First-principles data

VTiC2 in P4/mmm
functional: DFT-PBE
V/N: 9.6 Å³ per atom

MoPt2-type Pt$_2$W
functional: vdW-DF-cx
V/N: 15.1 Å³ per atom

CuS in Fm$\bar{3}$m, no. 225
functional: rev-vdW-DF2
V/N: 14.4 Å³ per atom
observed: CuS (P63/mmc): volume = 17.01 Å³/atom (diffraction)

cubic ScPb2TaO6 in Fm-3m
functional: DFT-PBEsol
V/N: 13.3 Å³ per atom

Ca$_3$Cl$_2$Ga$_2$O$_5$ in I4/mmm, no. 139, -1% uniaxial strain along [110]
functional: PBE+D3(BJ)
V/N: 14.1 Å³ per atom

Al$_2$Co$_2$O$_9$Sb$_2$ in Pbam, no. 55
functional: PBE+U
V/N: 11.9 Å³ per atom

Al$_4$Ga$_4$N$_5$P$_3$ in Pm, no. 6, -2.25% uniaxial strain along [001]
functional: MACE-MPA-0 (machine-learned potential)
V/N: 14.1 Å³ per atom

L10 FePd
functional: DFT-PBE
V/N: 13.8 Å³ per atom

Co$_2$Cu$_3$ in R$\bar{3}$m, no. 166, -0.5% biaxial strain in the (0001) plane
functional: MEAM (force field)
V/N: 11.6 Å³ per atom

O$_4$SiSn in P2, no. 3
functional: MACE-MPA-0 (machine-learned potential)
V/N: 17.8 Å³ per atom

C$_2$Ge$_2$NbSi$_3$ in Amm2, no. 38, at 10 GPa
functional: DFT-PBEsol
V/N: 14.6 Å³ per atom

CoRu in Pm-3m
functional: DFT-r2SCAN
remark: doubtful
V/N: 13.2 Å³ per atom